Crystal  Symmetry  System  expt.  Theory  Remark  Highest-frequency Γ mode without LO–TO splitting [1/cm]
rock-salt niobium monocarbide  -  -  zone-centre TO phonon = 17 THz (zone-centre optical mode, TO and LO not distinguished)  PET-OMat-S (machine-learned potential)  without LO-TO splitting  476
HgAsP  I212121, No. 24  -  -  PET-OMat-S (machine-learned potential)  without LO-TO splitting  344
InGa2BSb4  R3m, No. 160  -  -  PET-OMat-S (machine-learned potential)  without LO-TO splitting  507
Ti2PtAl3  R-3m, No. 166  -  -  HSE06  without LO-TO splitting  544
carbon dioxide-III  Cmce, No. 64  -  CO2 (alpha-CO2 (cubic), Pa-3): highest zone-centre phonon = 2344 cm⁻¹ (film, 65 K, infrared transmission spectroscopy)  r²SCAN+D3(BJ)  without LO-TO splitting  2390
WRh2Al  P4/mmm, No. 123  -  -  PET-OMat-S (machine-learned potential)  without LO-TO splitting  335
In2Al3AsBi4  R3m, No. 160  -  -  PBEsol  without LO-TO splitting  334
MgGa2SnO6  P-3m1, No. 164  -  -  MACE-MPA-0+D3(BJ) (machine-learned potential)  without LO-TO splitting  741
Co3PtPdNi7  Fmmm, No. 69  -  -  PET-OMat-S (machine-learned potential)  without LO-TO splitting  276
Li3NbS2Se2  Cmm2, No. 35  -  -  PBEsol  without LO-TO splitting  478
Au4In  Imma, No. 74  -  -  PET-OMat-S (machine-learned potential)  without LO-TO splitting  142
ZrSn2O6  P-31m, No. 162  -  -  rigid-ion Morse (force field)  without LO-TO splitting  818
Ba5CuZn4  P4/mmm  -  -  PBEsol  without LO-TO splitting  106
LaPtAs  I41md, No. 109  -  -  MACE-MPA-0 (machine-learned potential)  without LO-TO splitting  197
ZrRuCoAl  F-43m, No. 216  -  -  r²SCAN  without LO-TO splitting  300
La2YAg3O6  C2/m, No. 12  -  -  SevenNet-l3i5 (machine-learned potential)  without LO-TO splitting  577
Ni3RhPt4  I4/mmm, No. 139  -  -  SevenNet-l3i5 (machine-learned potential)  without LO-TO splitting  236
C7H3F2N  P21/m  at 3 GPa  -  r²SCAN+D3(BJ)  without LO-TO splitting  3281
SrPbCr2O8  I-4m2  -  -  PET-OMAD-S (machine-learned potential)  without LO-TO splitting  885
Co2Sn3  P-4c2, No. 116  -  -  MACE-MPA-0 (machine-learned potential)  without LO-TO splitting  229
Sc2FeAlC  P4/mmm, No. 123  -  -  MACE-MPA-0 (machine-learned potential)  without LO-TO splitting  718
Pd4AuIn  C2/m, No. 12  -  -  PBEsol  without LO-TO splitting  202
WCoSi  F-43m, No. 216  -  -  r²SCAN  without LO-TO splitting  334
KAgCdS2  P2/c  -  -  PET-OMAD-S (machine-learned potential)  without LO-TO splitting  344
CaCu2GeS4  I-42m, No. 121  -  -  MACE-MPA-0 (machine-learned potential)  without LO-TO splitting  361
Sc2AuIn3  P3m1  -  -  PET-MAD-S 1.6 (machine-learned potential)  without LO-TO splitting  203
C13H6F4O4Se  P212121  -  -  r²SCAN+D3(BJ)  without LO-TO splitting  3247
AlGa4NAs4  R3m, No. 160  -  -  PET-MAD-S 1.6 (machine-learned potential)  without LO-TO splitting  594
Ba2PtPdPb4  Amm2, No. 38  -  -  MACE-MPA-0 (machine-learned potential)  without LO-TO splitting  107
In4Ga3P6Sb  R3m, No. 160  -  -  SevenNet-l3i5 (machine-learned potential)  without LO-TO splitting  355
AgAu2PdIn2  P3m1, No. 156  -  -  MACE-MPA-0 (machine-learned potential)  without LO-TO splitting  140
Ba2Mo3O8  C2/m  -  -  PET-OMat-S (machine-learned potential)  without LO-TO splitting  613